Calculated properties

rocksalt scandium(III) nitride in Fm-3m, no. 225 by LDA => bulk modulus B0 221 GPa [measured: bulk modulus 221 GPa (powder, synchrotron XRD in a diamond anvil cell to 53.9 GPa)]
CdO (cadmium monoxide) in F-43m, no. 216 by PBE => average volume per atom 17.1 A^3/atom [measured: CdO (Fm-3m): volume 12.94 Å³/atom (diffraction)]